Calculated properties

- ZrVSe4 (Pc): LAK (remark: doubtful: it includes the strain energy of another functional's geometry) enthalpy of formation -0.90 eV/atom
- Co2Ni2SiGe3 (Pm): SevenNet-l3i5 (machine-learned potential) enthalpy of formation -0.33 eV/atom
- InBAsP (Pmm2): GGA-PBEsol enthalpy of formation 0.14 eV/atom
- TiCu (R-3m): GGA-PBEsol (remark: doubtful: it includes the strain energy of another functional's geometry) enthalpy of formation 0.11 eV/atom [observed: TiCu (P4/nmm): formation enthalpy = -22.25 kJ/mol (calorimetry)]
- TaNbP2 (P-6): GGA-PBEsol enthalpy of formation -0.44 eV/atom
- LiAsSe2 (Cc): PBE+D2 enthalpy of formation -0.64 eV/atom
- CoNiGeSi (P21): GGA-PBEsol enthalpy of formation -0.43 eV/atom
- AlSb (F-43m): GGA-PBEsol enthalpy of formation -0.11 eV/atom [observed: formation enthalpy = -50.2 kJ/mol (cubic, 298 K)]